MnCoB2 (Pmn21) by PBEsol => net magnetic moment μ 0.47 μB per atom; vs observed: Co0.5Mn0.5B (alloy, Pnma): saturation moment per atom = 0.4245 μB (VSM)